{"compound": "LaBi3", "space_group": "Pm-3m", "method": "AM05", "remark": "doubtful", "Fermi-surface average of v_F [10⁵ m/s]": 8.306}
{"compound": "CSi₄", "space_group": "Imma", "method": "GFN1-xTB (tight binding)", "cell volume per atom [A^3/atom]": 17}
{"compound": "InAlP2", "space_group": "P-4m2", "method": "GLLB-SC", "electron effective mass [m_e]": 0.33}
{"compound": "InIO₃", "space_group": "P6₃", "method": "DFT-PBE", "remark": "doubtful", "ΔH_f [eV per atom]": -0.4}
{"compound": "ordered MoS₀.₅Se₁.₅", "space_group": "Pmn2₁", "method": "GFN1-xTB (tight binding)", "remark": "doubtful: it relaxed to a cell whose proportions differ from the given one's by over 8%", "electron effective mass [m_e]": 1.14}
{"compound": "Rb2Te", "space_group": "P63/mmc", "method": "GW (G₀W₀@LDA)", "calculated energy band gap [eV]": 2.8, "experimental value": "Rb2Te (phase not stated): band gap = 3.3 eV"}
{"compound": "TaVSe₅", "space_group": "Pmc2₁", "method": "LAK", "net magnetic moment μ [μB per atom]": 0.1}
{"compound": "Al3PAs2", "space_group": "P3m1", "system": "+0.5% biaxial strain in the (0001) plane", "method": "PBE0", "calculated energy band gap [eV]": 2.8}
{"compound": "Ag2PbO2", "space_group": "C2/c", "system": "-1% uniaxial strain along [100]", "method": "PET-MAD-S 1.6 (machine-learned potential)", "strain-induced change in total energy [meV atom⁻¹]": 0.215, "uniaxial stress (tension positive) [GPa]": -0.385}
{"compound": "Sn₄C₃Ge", "space_group": "P3m1", "system": "biaxial ε_∥ = -3.6%, (112̄0) plane", "method": "DFT-r2SCAN", "DOS within ~0.2 eV of E_F [states/eV per atom]": 0.149}
{"compound": "tetragonal FeTe", "space_group": "P4/nmm", "method": "rev-vdW-DF2", "net magnetic moment μ [μB per atom]": 1.0}
{"compound": "zirconium(IV) telluride (ZrTe₂)", "space_group": "P3̄m1", "method": "DFT (LDA)", "cell volume per atom [A^3/atom]": 28}
{"compound": "Co2Al13Cd", "space_group": "Amm2", "system": "+1% biaxial strain in the (001) plane, other dimensions held", "method": "CHGNet 0.3.0 (machine-learned potential)", "remark": "doubtful: it relaxed to a cell whose proportions differ from the given one's by over 8%", "strain-induced change in total energy [meV atom⁻¹]": 1.641, "half-trace of the in-plane stress tensor (compression negative) [GPa]": 1.466}
{"compound": "ordered CdS₀.₅Se₀.₅", "space_group": "P6̄m2", "system": "biaxial ε_∥ = -1.2%, (0001) plane", "method": "PBEsol+D3(BJ)", "minimum optical phonon frequency ω_min at the Γ point (imaginary modes negative) [cm-1]": 75.04}
{"compound": "copper(I) orthovanadate (Cu₃VO₄)", "space_group": "I4̄2m", "system": "under 2 GPa", "method": "DFT-PBE", "a [Å]": 4.567, "lattice parameter c [Å]": 8.998, "crystal density [g/cc]": 5.407, "mean nearest-neighbor separation [Å]": 1.874, "d_min(O–first shell) [Å]": 1.775, "maximum distance from O to its first-shell neighbors [Å]": 1.775}
{"compound": "ilmenite cobalt metatitanate", "system": "biaxial ε_∥ = +3%, (101̄0) plane", "method": "MACE-MPA-0 (machine-learned potential)", "cell volume per atom [A^3/atom]": 11, "experimental value": "unstrained CoTiO3 (R-3): volume = 10.31 Å³/atom (diffraction)"}